Calculations on Ag2TiBr6 (R-3) with r2SCAN+rVV10 yield a crystallographic density Dx of 5.138 g/cm3, a mean NN distance of 2.573 Å, an a-axis lattice constant of 6.828 Å, a c lattice constant of 17.84 Å and an average distance from the Ti site to its 6 nearest neighbors of 2.526 Å. Calculations on orthorhombic sodium hydrogen selenide (Ama2) with HSE06+D3(BJ) (remark: doubtful: it includes the strain energy of another functional's geometry) yield a ΔE (vs. P4/nmm phase) of -13.26 meV/atom. Calculations on C4H9N5 (C2/c) (-1% biaxial strain in the (001) plane) with SG4 yield an electron band mass of 4.53 mₑ. Calculations on monoclinic GaRh₂Ti₂Zn (C2/m) with MS2 yield a density of states within about 0.2 eV of the Fermi energy of 0.568 states/eV per atom. Calculations on Cs2Pb2AsP (R3m) with DFT (r2SCAN) yield an average volume per atom of 37.1 Å3/atom. In the lab, USb2 (P4/nmm) shows an ordered moment of 1.9 μB (for U, at a low temperature, by neutron diffraction, on a single crystal). With DFT (PBEsol), we obtain for USb2 (P4/nmm) (+1.5% uniaxial strain along [110]) a density of states within about 0.4 eV of the Fermi energy of 2.172 states/eV per atom, a highest spin moment of any atom of 1.788 μ_B, a strain-induced change in total energy of 2.844 meV/atom and a uniaxial tensile stress (negative in compression) of 2.410 GPa. With DFT (r2SCAN), we obtain for monoclinic CoNi₂PtSi₄ (Pm) (+2% uniaxial strain along [100]) an a-axis lattice constant of 5.312 Å, a lattice parameter b of 3.307 Å, a c lattice constant of 5.763 Å, a crystallographic density Dx of 7.934 g/cm3, a mean NN distance of 2.294 Å and a d_min(Co–first shell) of 2.297 Å. Calculations on tetragonal CoPt₂W (I4/mmm) (spins alternating (101) planes) with DFT (PBEsol) yield a highest spin moment of any atom of 0.640 μ_B and an E − E(FM start) of 0.22 meV per Co atom. With r2SCAN+D3(BJ), we obtain for monoclinic MoS₈Sn₂Ti (P2/m) an average distance from the Mo site to its 6 nearest neighbors of 2.423 Å. Calculations on tetragonal Co₈Fe (I4/mmm) (-2% uniaxial strain along [110]) with EAM (force field) yield an average volume per atom of 11.2 Å3/atom. Calculations on tetragonal Ag₂Li₂S₄Ti (I4̄2m) (+2% uniaxial strain along [001]) with DFT-LDA yield a theoretical direct gap Eg,dir of 2.088 eV. In the lab, unstrained SiSe2 (phase not stated) shows a band gap of 2.4 eV. With r2SCAN+D3(BJ), we obtain for orthorhombic silicon diselenide (+3% biaxial strain in the (001) plane, other dimensions held) a theoretical energy band gap of 2.23 eV.